compound & space group & case & theory & remark & result & experiment \\
\hline
Sc$_{5}$Ge$_{3}$ & P6$_{3}$/mcm & +2.4% uniaxial strain along [1-100] & PBEsol & - & density of electronic states g(E) within roughly 0.4 eV on either side of the Fermi level 0.697 states/eV per atom; total energy per atom referenced to zero strain 6.412 meV/atom; tension-positive uniaxial stress 4.294 GPa & - \\
Fe5Pb & P4/mmm & spins alternating (110) planes & HSE06 & - & total magnetic moment per atom 0.00 μ_B/atom & - \\
Mg$_{4}$ZnGa & P4/mmm & - & HSE06 & - & calculated band gap 0.00 eV & - \\
CrSn$_{2}$ & P6$_{2}$22 & +0.75% biaxial strain in the (0001) plane & r²SCAN & doubtful & total energy per atom referenced to zero strain 0.904 meV/atom; direction-averaged in-plane stress σ$_{ip}$ (positive for tension) 0.864 GPa & - \\
HfMn$_{2}$Ni$_{9}$ & P4/mmm & +1.5% uniaxial strain along [100], other dimensions held & r²SCAN+rVV10 & - & density of electronic states g(E) within roughly 0.4 eV on either side of the Fermi level 0.599 states/eV per atom; spin polarization around the Fermi energy -27.92 %; largest single-site spin moment (m$_{max}$) 3.726 μB & - \\
SrCu2PbSb2 & P-3m1 & - & HSE06 & - & elastic stiffness c33 63.19 GPa; elastic stiffness c44 30.37 GPa; polycrystalline Poisson's ratio ν (Hill average) 0.256; polycrystalline P-wave velocity 3.612 km s⁻¹; v$_{t}$ (polycrystal) 2.068 km s⁻¹; Debye temperature derived from elastic moduli 232.1 K & - \\
Mo5Ir3Ni2 & Cm & at 10 GPa & PBEsol & - & density of electronic states g(E) within roughly 0.2 eV on either side of the Fermi level 0.860 states/eV per atom & - \\
K$_{2}$CdCl$_{2}$Br$_{2}$ & I4/mmm & - & PET-OMat-S (machine-learned potential) & - & ΔH$_{f}$ -1.62 eV/atom & - \\
TiGa$_{4}$ & Im-3m & - & MACE-MPA-0 (machine-learned potential) & - & ΔH$_{f}$ -0.08 eV/atom & - \\
MnPt4Zn & P4/mmm & - & SOGGA11 & not the ground state & atomic volume 14.9 Å3/atom & - \\
Ir7Ni5 & Pmm2 & on the lattice of Co7Ni5 & HSE12s & - & calculated band gap 0.00 eV & - \\
TiAg & R-3m & - & SCAN & - & density of electronic states g(E) within roughly 0.4 eV on either side of the Fermi level 1.172 states/eV per atom & - \\
MnRh$_{2}$In & P4/mmm & - & PBEsol & - & calculated band gap 0.00 eV & - \\
Al$_{4}$Ni$_{3}$Ag & P-4m2 & - & EAM (force field) & - & bulk modulus 108 GPa & - \\
In2Ga2PAs3 & F-43m & - & PBEsol & - & VRH shear modulus G 33.63 GPa; E$_{Hill}$ 85.73 GPa; elastic stiffness c11 94.05 GPa; elastic stiffness c12 48.02 GPa; elastic stiffness c44 43.37 GPa; polycrystalline Poisson's ratio ν (Hill average) 0.275 & - \\
Ta$_{5}$Cu & P4/mmm & - & HSE06 & - & ΔH$_{f}$ 0.08 eV/atom & - \\
In4AuSb5 & R-3m & - & r²SCAN & - & ΔH$_{f}$ -0.05 eV/atom & - \\
RbGaBiH & P3m1 & - & PBEsol & - & atomic volume 27.1 Å3/atom & - \\
ZrRuSi & Pnma & - & r²SCAN & - & atomic volume 16.1 Å3/atom & ZrRuSi (P-62m): volume = 15.78 Å³/atom (diffraction) \\
Ca$_{2}$CuGe$_{2}$ & C2/m & +1% uniaxial strain along [100] & optPBE-vdW & - & density of electronic states g(E) within roughly 0.2 eV on either side of the Fermi level 0.330 states/eV per atom & - \\
NiAs-type NbS & - & +3% uniaxial strain along [1-100], other dimensions held & HLE17 & - & density of electronic states g(E) within roughly 0.2 eV on either side of the Fermi level 0.756 states/eV per atom; average Fermi velocity 4.791 10⁵ m/s & - \\
Zn$_{4}$S$_{2}$SeTe & Pm & -0.8% biaxial strain in the (001) plane & PBEsol & - & electron effective mass 0.14 m0 & - \\
Pb$_{3}$Zn$_{4}$S$_{7}$ & Cm & - & GW (G₀W₀@PBEsol) & - & calculated band gap 1.82 eV & - \\
Ba$_{2}$CaMgCd$_{2}$Bi$_{2}$As$_{2}$ & Cm & - & HSE06 & - & calculated band gap 0.58 eV & - \\